| crystal | space group | functional | remark | result | expt. |
|---|---|---|---|---|---|
| V4O13As2 | P1 | r2SCAN | - | elastic constant (C11) 192 GPa; elastic constant (C12) 74.8 GPa; elastic constant (C13) 67.2 GPa; elastic constant (C22) 172 GPa; elastic constant (C23) 59.8 GPa; elastic constant (C33) 247 GPa | - |
| Sc4TiAl3 | P4/mmm | r2SCAN | - | states at the Fermi level 0.46 per eV per atom | - |
| Ag2Te4O11 | P-1 | r2SCAN | - | electrons per atom (filled shells, Ag 4d) 9.9; band centre from the valence band top (filled shells, Ag 4d) -1.20 eV; electrons per atom (filled shells, Te 5s) 1.1; band centre from the valence band top (filled shells, Te 5s) -9.37 eV; electrons per atom (filled shells, Te 5p) 1.5; band centre from the valence band top (filled shells, Te 5p) -5.76 eV | - |
| C16H20FeN14S2 | P-1 | HSE06 | - | theoretical band gap 4.08 eV | - |
| Rh2Nb2Ta7 | P-1 | r2SCAN | - | electrons per atom (filled shells, Ta 5d) 4.0; band centre from the Fermi level (filled shells, Ta 5d) -2.19 eV; electrons per atom (filled shells, Nb 4d) 4.4; band centre from the Fermi level (filled shells, Nb 4d) -2.03 eV; electrons per atom (filled shells, Rh 4d) 8.1; band centre from the Fermi level (filled shells, Rh 4d) -3.37 eV | - |
| C10H15N5O4 | P21 | HSE06 | - | theoretical least direct gap 4.50 eV; theoretical band gap with spin-orbit coupling 4.27 eV | - |
| Ta2Nb5Al | I4/mmm | r2SCAN | - | mean Bader basin volume (Ta) 18.7 Å³; mean Bader basin volume (Nb) 17.9 Å³; mean Bader basin volume (Al) 16.1 Å³ | - |
| PtSbS | P213 | r2SCAN | metallic, and in good metals electrons carry most of the heat | electronic thermal conductivity by Wiedemann Franz at 300 K 9.8 W/(m K); bulk over shear modulus 2.83; longitudinal sound speed 4.10 km/s; transverse sound speed 2.01 km/s; mean sound speed 2.26 km/s; Debye temperature 247 K; minimum lattice thermal conductivity 0.61 W/(m K) | Debye temperature = 256 K (ullmannite-type cubic, ceramic, calorimetric, heat capacity) |
| TeO2 | P-1 | r2SCAN | - | mean Bader charge (Te) 2.44 e; mean Bader charge (O) -1.22 e | - |
| WHoO4Cl | C2/m | HSE06 | 4f levels left out | theoretical least direct gap 4.85 eV; theoretical band gap with spin-orbit coupling 4.42 eV; theoretical least direct gap with spin-orbit coupling 4.79 eV | - |
| Pb3Fr2I8 | C2/m | r2SCAN+rVV10 | - | volume 52.2 Å³ per atom | - |
| YLi3I6 | C2 | r2SCAN+rVV10 | - | electron mass (at 10° from the normal to the bc plane) 1.1 m_e; electron mass (along b) 1.2 m_e; electron mass (at 10° from c) 1.4 m_e | - |
| VMnMg30O32 | P4/mmm | r2SCAN+U | - | electron density of states mass 0.29 m_e; effective density of conduction states at 300 K 3.8e+18 per cm³; distance to the next conduction band of its spin 0.89 eV; distance to the conduction bottom of the other spin 0.03 eV; hole density of states mass 16 m_e; effective density of valence states at 300 K 1.5e+21 per cm³ | - |
| PdSe2Cl6 | C2/c | r2SCAN+rVV10 | - | mean Bader basin volume (Pd) 19.4 Å³; mean Bader basin volume (Se) 19.6 Å³; mean Bader basin volume (Cl) 29.6 Å³ | - |
| MnN | F-43m | r2SCAN | - | net moment 0.00 μB per atom | - |
| ZnCaSrSbAs | Cmc21 | r2SCAN+rVV10 | - | mean Bader charge (Sr) 1.43 e; mean Bader charge (Ca) 1.38 e; mean Bader charge (Zn) 0.24 e; mean Bader charge (Sb) -1.44 e; mean Bader charge (As) -1.61 e | - |
| Rb6Sn5I6F10 | C2/m | HSE06 | - | theoretical least direct gap 2.15 eV; theoretical band gap with spin-orbit coupling 2.03 eV; theoretical least direct gap with spin-orbit coupling 2.03 eV | - |
| Al3Au2MgCa2 | Cm | r2SCAN | - | absorption of a small sphere in water (400 to 700 nm) 15 μm²/μm³; absorption of a small sphere in water (700 to 1350 nm) 7.0 μm²/μm³ | - |
| AuIrHf | I4mm | r2SCAN | - | absorption of a small sphere in water (400 to 700 nm) 8.2 μm²/μm³; absorption of a small sphere in water (700 to 1350 nm) 7.0 μm²/μm³ | - |
| GaIrCoSc | F-43m | r2SCAN | - | log moment slope with log volume 3.68; hydrostatic bulk modulus 154 GPa | - |
| AgRuLa2N | P4/mmm | r2SCAN | - | states at the Fermi level per eV per atom of its element (La 5d) 0.47; states at the Fermi level per eV per atom of its element (La 4f) 0.064; states at the Fermi level per eV per atom of its element (Ru 4d) 0.36; states at the Fermi level per eV per atom of its element (Ag 4d) 0.037; states at the Fermi level per eV per atom of its element (N 2p) 0.063 | - |
| URb4Br7 | C2/m | r2SCAN+U | - | energy above hull 99 meV/atom; density 3.58 g/cm³ | - |
| Cs2Na2NpS4 | C2/m | HSE06 | - | theoretical band gap 2.67 eV | - |
| PuNiAcS4 | P-1 | r2SCAN | - | mean Bader charge (Ni) 0.58 e; mean Bader charge (Ac) 2.08 e; mean Bader charge (Pu) 1.87 e; mean Bader charge (S) -1.13 e | - |